Simulation summary

ordered PbSi0.25Ge0.75 (P3m1)
functional: HSE06
atomic volume: 31.1 A^3/atom

ordered SrBr1.75Cl0.25 (P-43m)
functional: r²SCAN
lattice thermal conductivity at room temperature, averaged over x, y and z: 0.986 W m⁻¹ K⁻¹
direction-averaged lattice contribution to the thermal conductivity at room temperature with every element isotopically pure: 0.987 W m⁻¹ K⁻¹

As4Ga2SiZn (I-42m), +1% biaxial strain in the (100) plane
functional: r²SCAN
wavenumber of the lowest-lying optical phonon at the Brillouin zone centre (negative if imaginary): 82.56 cm^-1

BeCd3Se2Te2 (Pmm2)
functional: HSE06
atomic volume: 28.6 A^3/atom

ordered Ni2Ge0.5Si0.5 (P4/mmm)
functional: LDA
DOS near EF (about ±0.2 eV): 0.403 states/eV per atom

InNiPdSn (F-43m)
functional: revTPSS
remark: doubtful: it includes the strain energy of another functional's geometry
heat of formation: -0.32 eV per atom

β-Ge3N4
functional: PBEsol
remark: without LO-TO splitting
highest-frequency Γ mode without LO–TO splitting: 890 cm^-1
experiment: Ge3N4 (Fd-3m): highest zone-centre phonon = 856 cm⁻¹ (powder, Raman spectroscopy)

hcp Cu
functional: PBEsol
remark: doubtful: two programs disagree under PBEsol
bulk modulus: 164 GPa
experiment: Cu (Fm-3m): bulk modulus = 133 GPa (298 K)

GaMgRhTi (F-43m)
functional: PET-OMAD-S+D3(BJ) (machine-learned potential)
heat of formation: -0.55 eV per atom

Al5P2AsBi2 (C2)
functional: r²SCAN
heat of formation: -0.37 eV per atom

AuWZr2 (Fm-3m)
functional: HSE06
stiffness matrix element C44: 66.05 GPa
Poisson's ratio (Hill): 0.343
polycrystalline longitudinal sound velocity: 4.421 km s⁻¹
aggregate shear-wave velocity VS: 2.161 km s⁻¹
Debye temperature (elastic): 270.8 K

AsFO3S (P21/m)
functional: PBEsol
heat of formation: -1.32 eV per atom

CuMn2InTe4 (I-42m)
functional: r²SCAN
remark: without LO-TO splitting
highest-frequency Γ mode without LO–TO splitting: 192 cm^-1

LaNiCuZn (R3m)
functional: PET-OMat-S (machine-learned potential)
Hill-averaged shear modulus GH: 25.57 GPa
Young's modulus E in the Hill approximation: 68.34 GPa
stiffness matrix element C11: 125.0 GPa
stiffness matrix element C12: 58.70 GPa
stiffness matrix element C13: 47.60 GPa
stiffness matrix element C33: 84.85 GPa

GeMoSi (F222)
functional: LAK
heat of formation: -0.07 eV per atom

Hg3Se4Te2Zn3 (Cm), at 2 GPa
functional: PBEsol
wavenumber of the lowest-lying optical phonon at the Brillouin zone centre (negative if imaginary): 14.74 cm^-1